Computed values

1. Ni3PtCu3 in R3m: EAM (force field) (remark: without LO-TO splitting) highest optical phonon frequency at Γ 292 cm^-1
2. CoNi3 in Pmmn: SevenNet-l3i5 (machine-learned potential) polycrystalline shear modulus in the Voigt-Reuss-Hill approximation 91.72 GPa, Young's modulus (Voigt–Reuss–Hill average) 241.3 GPa, ν_H 0.316, longitudinal wave velocity of the polycrystalline aggregate 6.155 km s⁻¹, isotropic aggregate V_S 3.195 km s⁻¹, θ_D from elastic constants 480.8 K
3. W2RuCo2Si4 in P3m1: PBEsol polycrystalline shear modulus in the Voigt-Reuss-Hill approximation 89.10 GPa, Young's modulus (Voigt–Reuss–Hill average) 235.0 GPa, C11 346.6 GPa, C12 170.3 GPa, C13 135.7 GPa
4. Mg4ZnCdS6 in C2: LDA (remark: doubtful: it includes the strain energy of another functional's geometry) E_form -1.25 eV per atom
5. Ti4Ru2NiAl9 in P4mm: rMS-RPBEl mean density of states in a window of roughly ±0.4 eV centred on E_F 0.662 states/eV per atom
6. Hf2TiCrN4 in Pmm2, +1.6% biaxial strain in the (100) plane: PBEsol longest N–X distance (X = first-shell neighbor) 2.257 Å, lattice strain perpendicular to the (100) planes -0.931 %
7. Al2TiN3 in Cmmm: r2SCAN ρ 4.537 g/cm3, avg. NN distance r_NN 2.028 Å, lattice constant a 4.104 Å, lattice parameter b 12.44 Å, lattice parameter c 4.125 Å, mean bond length between the Al site and its 6 nearest neighbours 2.054 Å
8. fluorite-type PtAl2 in Fm-3m, +1% uniaxial strain along [111]: BEEF-vdW volume 17.7 Å3/atom [measured: unstrained PtAl2 (Fm-3m): volume 17.20 Å³/atom (diffraction)]
9. ordered NaIn0.5Al0.5Se2 in I-4: r2SCAN C13 27.08 GPa, C33 25.07 GPa, C44 17.01 GPa, ν_H 0.356, longitudinal wave velocity of the polycrystalline aggregate 3.342 km s⁻¹, isotropic aggregate V_S 1.582 km s⁻¹
10. RbZnCoH6 in P312: HSEsol calculated VBM–CBM gap 3.16 eV
11. CaPbSn2Te4 in Imma, Imma atomic arrangement with 62% mixed pairs: mBEEF (remark: doubtful: it includes the strain energy of another functional's geometry) energy relative to the P2/m ordering 1.115 meV atom⁻¹
12. Cd7Se6Te in C2/m: r2SCAN mean bond length between the Cd site and its 6 nearest neighbours 2.881 Å
13. Li2ScAlO4 in R-3m: mBJ average electron effective mass 1.70 m₀
14. Ge3Sn4C3 in R3m: r2SCAN ρ 6.283 g/cm3, avg. NN distance r_NN 2.203 Å, lattice constant a 3.324 Å, lattice parameter c 60.38 Å, average first-shell bond length around the Sn site 2.740 Å
15. TaW4Cr4 in I4/mmm, external pressure of 12 GPa: r2SCAN mean density of states in a window of roughly ±0.2 eV centred on E_F 0.492 states/eV per atom
16. Tl2RuCl2Br4 in C2/m, (010) biaxial strain, ε = -0.75%: r2SCAN longest Ru–X distance (X = first-shell neighbor) 2.510 Å, lattice strain perpendicular to the (010) planes 0.795 %